Simulation summary

1. Ba2YO4 (1 0 3) surface [I4/mmm, no. 139], another termination: r2SCAN surface energy 0.9 J/m2
2. LaAlN2 [I-42d]: at 0 K, r2SCAN largest clamped Pockels coefficient r 5.34 pm/V, largest clamped n³r over the permittivity along the field 4.11 pm/V, clamped n³r in the best direction 97.7 pm/V
3. KSc2ZrO2N2 [R-3m, no. 166]: r2SCAN+rVV10 net moment 0.0 μB/atom
4. Hf6Te2S [P-3m1, no. 164]: r2SCAN with the coupling to phonons Sommerfeld coefficient γ in r2SCAN 7.10 mJ/(mol K²)
5. Sn4AsP3 [R-3, no. 148], temperature: 600, bands: hse06, carriers: holes, doping: 19: r2SCAN's bands fitted to HSE06's (with spin-orbit coupling) band gap of the bands used, in HSE06 with spin-orbit coupling 0.69 eV
6. LaNbO4 [P2/c, no. 13]: r2SCAN volume 14 Å³/atom; vs expt.: LaNbO4 (C2/c): volume = 13.85 Å³/atom (diffraction)
7. TiNb3O6 [R-3, no. 148]: HSE06 net moment 0.0 μB/atom
8. Li2NbVS4 [Pmma, no. 51]: r2SCAN+rVV10 largest atomic moment 1.13 μB, magnetisation 0.00 T, lead of parallel spins over the best other order -67 meV per magnetic atom
9. HgIn2SnP4 [I-4, no. 82]: HSE06 theoretical least direct gap 0.80 eV, density 5.48 g/cm³
10. CsRb2Ca2VMo2O12 [C2/c, no. 15]: r2SCAN density 3.56 g/cm³, cohesive energy 5.41 eV/atom
11. KSr3Ti2Ta2O12 [R-3m, no. 166]: r2SCAN bulk modulus 186 GPa
12. Pd2Ga [Pnma], (100) surface: r2SCAN surface energy 1.5 J/m2